DFT results

1. rock-salt AgCl (Fm-3m), -0.5% biaxial strain in the (001) plane: LDA mean electron effective mass 0.25 electron masses [experiment: unstrained AgCl (Fm-3m): electron mass 0.3988 m_e (cyclotron resonance)]
2. orthorhombic CN2Ta3 (Imm2), +2% isotropic strain within the (001) plane: PBEsol density of states within about 0.4 eV of the Fermi level 0.231 states/eV per atom, energy relative to the unstrained cell 17.23 meV/atom, mean in-plane stress, positive in tension 11.68 GPa
3. orthorhombic AlB5N3P3 (Amm2), pressurized to 3 GPa: r²SCAN+rVV10 volume 11.6 Å³ per atom
4. orthorhombic CoMgO2 (Pmn2_1), (010) plane strained biaxially by +2%, remaining dimensions unchanged: PBE+U largest spin moment on one atom 2.676 μB
5. chalcopyrite AgGaSe2 (I-42d), +1.6% uniaxial strain along [100], other dimensions held: PBE0@PBE calculated smallest direct gap 1.854 eV [experiment: unstrained AgGaSe2 (I-42d): band gap 1.7 eV (optical absorption edge)]
6. Sb2Mn2O7 (Fd-3m): PBEsol (remark: not the ground state) bulk modulus 194 GPa
7. hexagonal CdS (cadmium sulphide) (P6_3mc), keeping the CdSe lattice: r²SCANh calculated smallest direct gap 1.786 eV [experiment: unstrained CdS (wurtzite, P63mc): band gap 2.45 eV (direct)]
8. HfTa5C6 (P-3m1): PBEsol formation energy -0.75 eV per atom